Simulation summary

Compound, Symmetry, System, Theory, Calculated band gap Eg [eV], observed
LiAsF6 (lithium hexafluoroarsenate(V)), "Fm-3m, #225", -, r2SCAN meta-GGA, 6.25, -
CsZnPS4, P4/n, -, HSE06 hybrid DFT, 3.94, -
Cs2ZnF4, I4/mmm, -, r2SCAN+rVV10, 5.44, -
YMgPS, "P3m1, #156", -, GW (G0W0@r2SCAN), 2.60, -
HfTa3C4, "Pm-3m, #221", -, r2SCAN meta-GGA, 0.00, -
CdClF, "P4/nmm, #129", -, HSE06 hybrid DFT, 3.57, -
NbS2Cl2, "C2/m, #12", -, HSE06 hybrid DFT, 2.40, "band gap 1.89 eV (single crystal, 298 K, indirect, optical absorption)"
InI (indium monoiodide), "Pm-3m, #221", -, r2SCAN+rVV10, 0.91, -
Cu2AuPSe4, "Pmn21, #31", -, HSE06 hybrid DFT, 0.80, -
LiAg3O2, "Ibam, #72", -, DD-r2SCANH with spin-orbit coupling, 2.01, -
Mg2Ga2Se5, "Imm2, #44", -, HSE06 hybrid DFT, 1.56, -
PdO2 (palladium(IV) oxide), "P-3m1, #164", -, r2SCAN+rVV10, 1.16, -
β-TaON, P21/c, -, HSE06 hybrid DFT, 3.14, "band gap 2.25 eV (powder, optical)"
MgCdO2, "R-3m, #166", start: r²SCAN, GW (G0W0@r2SCAN), 3.39, -
Ba2ThS6, "P42/nmc, #137", -, HSE06 hybrid DFT, 2.28, band gap 2.46 eV (optical measurement)
CsHgSb, "P63/mmc, #194", -, r2SCAN meta-GGA, 0.00, -